{"formula": "zinc-blende Si0.5Ge0.5", "sg": "F-43m, No. 216", "case": "-0.75% biaxial strain in the (001) plane", "xc": "GFN1-xTB (tight binding)", "remark": "without LO-TO splitting", "top zone-centre optical mode [1/cm]": 338, "experiment": "Si0.5Ge0.5 (diamond-type random alloy, Fd-3m): highest zone-centre phonon = 490 cm⁻¹ (film, 300 K, Raman scattering)"}
{"formula": "TiTaNbAl9", "sg": "Fmm2, No. 42", "xc": "MACE-MPA-0 (machine-learned potential)", "remark": "without LO-TO splitting", "top zone-centre optical mode [1/cm]": 372}
{"formula": "ordered AlAs0.5Sb0.5", "sg": "P3m1, No. 156", "xc": "r²SCAN", "remark": "without LO-TO splitting", "top zone-centre optical mode [1/cm]": 359}
{"formula": "AgAlMo2O8", "sg": "P2, No. 3", "xc": "MACE-MPA-0 (machine-learned potential)", "remark": "without LO-TO splitting", "top zone-centre optical mode [1/cm]": 806}
{"formula": "ordered Cd0.5Hg0.5Te", "sg": "P3m1, No. 156", "case": "+0.5% biaxial strain in the (0001) plane", "xc": "PBEsol", "remark": "without LO-TO splitting", "top zone-centre optical mode [1/cm]": 142}
{"formula": "GeSi3", "sg": "P2/m", "case": "+1.6% biaxial strain in the (001) plane", "xc": "r²SCAN", "remark": "without LO-TO splitting", "top zone-centre optical mode [1/cm]": 494, "experiment": "Si0.75Ge0.25 (diamond-type random alloy, Fd-3m): highest zone-centre phonon = 502 cm⁻¹ (film, 300 K, Raman scattering)"}
{"formula": "Co2NBr", "sg": "P-4m2, No. 115", "xc": "PBEsol", "remark": "without LO-TO splitting", "top zone-centre optical mode [1/cm]": 699}
{"formula": "ZrTiCu2", "sg": "Pmma", "xc": "EAM (force field)", "remark": "doubtful: it relaxed to a cell whose proportions differ from the given one's by over 8%; without LO-TO splitting", "top zone-centre optical mode [1/cm]": 273}
{"formula": "orthorhombic tridymite (SiO2)", "sg": "C222_1, No. 20", "case": "-2.4% biaxial strain in the (001) plane", "xc": "PBE", "remark": "without LO-TO splitting", "top zone-centre optical mode [1/cm]": 1223, "experiment": "unstrained SiO2 (P42/mnm): highest zone-centre phonon = 966.2 cm⁻¹ (Raman)"}
{"formula": "GaBP2", "sg": "R3m, No. 160", "case": "-4.5% biaxial strain in the (0001) plane", "xc": "PBEsol+D3", "remark": "without LO-TO splitting", "top zone-centre optical mode [1/cm]": 724}
{"formula": "ordered Hg0.4Zn0.6O", "sg": "R3m, No. 160", "xc": "SevenNet-l3i5 (machine-learned potential)", "remark": "without LO-TO splitting", "top zone-centre optical mode [1/cm]": 539}
{"formula": "wurtzite InSb", "sg": "P63mc", "case": "+1.5% uniaxial strain along [1-100], other dimensions held", "xc": "PBEsol", "remark": "without LO-TO splitting", "top zone-centre optical mode [1/cm]": 171, "experiment": "unstrained InSb (F-43m): highest zone-centre phonon = 184.8 cm⁻¹"}
{"formula": "InGaP2", "sg": "P3m1", "xc": "LDA", "remark": "without LO-TO splitting", "top zone-centre optical mode [1/cm]": 375, "experiment": "InGaP2 (alloy, F-43m): highest zone-centre phonon = 372 cm⁻¹ (infrared transmission)"}
{"formula": "Ta8C3N5", "sg": "Pmm2, No. 25", "case": "Pmm2 order with 46% unlike pairs", "xc": "MACE-MPA-0 (machine-learned potential)", "remark": "without LO-TO splitting", "top zone-centre optical mode [1/cm]": 690}
{"formula": "LiAgO", "sg": "P-42m, No. 111", "xc": "SevenNet-0 (machine-learned potential)", "remark": "without LO-TO splitting", "top zone-centre optical mode [1/cm]": 712}
{"formula": "2H-CuInO2", "case": "+3% uniaxial strain along [0001]", "xc": "PBEsol", "remark": "without LO-TO splitting", "top zone-centre optical mode [1/cm]": 666, "experiment": "unstrained CuInO2 (3-layer polytype, R-3m): highest zone-centre phonon = 678 cm⁻¹ (powder, Raman)"}
{"formula": "TiSn", "sg": "P6_3/mmc, No. 194", "xc": "PET-OMAD-S (machine-learned potential)", "remark": "without LO-TO splitting", "top zone-centre optical mode [1/cm]": 267}
{"formula": "Ga2O3", "sg": "R3m, No. 160", "xc": "PET-OMat-S+D3(BJ) (machine-learned potential)", "remark": "without LO-TO splitting", "top zone-centre optical mode [1/cm]": 682, "experiment": "Ga2O3 (C2/m): highest zone-centre phonon = 767 cm⁻¹ (at room temperature, by Raman scattering, on a single crystal)"}
{"formula": "HgZnSeTe", "sg": "R3m, No. 160", "xc": "SevenNet-l3i5+D3(BJ) (machine-learned potential)", "remark": "without LO-TO splitting", "top zone-centre optical mode [1/cm]": 200}
{"formula": "rhombohedral Sb", "xc": "SevenNet-l3i5 (machine-learned potential)", "remark": "without LO-TO splitting", "top zone-centre optical mode [1/cm]": 150, "experiment": "highest zone-centre phonon = 155.8 cm⁻¹ (single crystal, 7 K, femtosecond pump-probe reflectivity)"}
{"formula": "rock-salt TiC", "case": "at 4 GPa", "xc": "PET-OMat-S (machine-learned potential)", "remark": "without LO-TO splitting", "top zone-centre optical mode [1/cm]": 485}
{"formula": "Ba2Sc4ZrTiO12", "sg": "Pm, No. 6", "xc": "MACE-MPA-0 (machine-learned potential)", "remark": "without LO-TO splitting", "top zone-centre optical mode [1/cm]": 657}
{"formula": "BaNbPO2", "sg": "P4/mmm, No. 123", "xc": "MACE-MPA-0 (machine-learned potential)", "remark": "without LO-TO splitting", "top zone-centre optical mode [1/cm]": 319}
{"formula": "AlN", "sg": "F-43m, No. 216", "xc": "r²SCAN", "remark": "without LO-TO splitting", "top zone-centre optical mode [1/cm]": 663, "experiment": "AlN (F-43m): highest zone-centre phonon = 646 cm⁻¹ (film, infrared spectroscopic ellipsometry)"}
{"formula": "Ag3In", "sg": "P-3m1, No. 164", "xc": "LDA", "remark": "without LO-TO splitting", "top zone-centre optical mode [1/cm]": 193}
{"formula": "NaHgAs", "sg": "P4/nmm, No. 129", "xc": "SevenNet-0 (machine-learned potential)", "remark": "doubtful: it relaxed to a cell whose proportions differ from the given one's by over 8%; without LO-TO splitting", "top zone-centre optical mode [1/cm]": 169}
{"formula": "SnCdO2", "sg": "P4mm, No. 99", "xc": "LDA", "remark": "without LO-TO splitting", "top zone-centre optical mode [1/cm]": 488}
{"formula": "NiAs-type MoN", "sg": "P6_3/mmc, No. 194", "case": "-4.5% uniaxial strain along [1-100]", "xc": "PBE", "remark": "without LO-TO splitting", "top zone-centre optical mode [1/cm]": 624}
{"formula": "cubic perovskite CsZnF3", "xc": "PBEsol", "remark": "without LO-TO splitting", "top zone-centre optical mode [1/cm]": 295}
{"formula": "WMoS3Te", "sg": "P3m1, No. 156", "case": "+1.5% biaxial strain in the (0001) plane", "xc": "PBE+D3(BJ)", "remark": "without LO-TO splitting", "top zone-centre optical mode [1/cm]": 441}
{"formula": "CdZnSc4O8", "sg": "F-43m, No. 216", "case": "on the lattice of CdZnIn4O8", "xc": "PBEsol", "remark": "without LO-TO splitting", "top zone-centre optical mode [1/cm]": 582}
{"formula": "2H-Ag", "xc": "PBEsol", "remark": "without LO-TO splitting", "top zone-centre optical mode [1/cm]": 177}